Calculations on GeScInSe4 in I-4m2 (-1% uniaxial strain along [001]) with GGA-PBEsol yield a cell volume per atom of 23.3 Å³/atom.
With SevenNet-l3i5 (machine-learned potential), we obtain for BaPbSn2O6 in Amm2 a cell volume per atom of 14.5 Å³/atom.
Calculations on In₇BAs₈ in Pmm2 with MS2 yield a cell volume per atom of 26.2 Å³/atom.
Experiment gives unstrained SnO2 (P42/mnm) a volume of 11.92 Å³/atom (diffraction). Calculations on cassiterite (SnO₂) (under biaxial strain of -3% in the (001) plane) with GGA-PBE yield a cell volume per atom of 12.1 Å³/atom.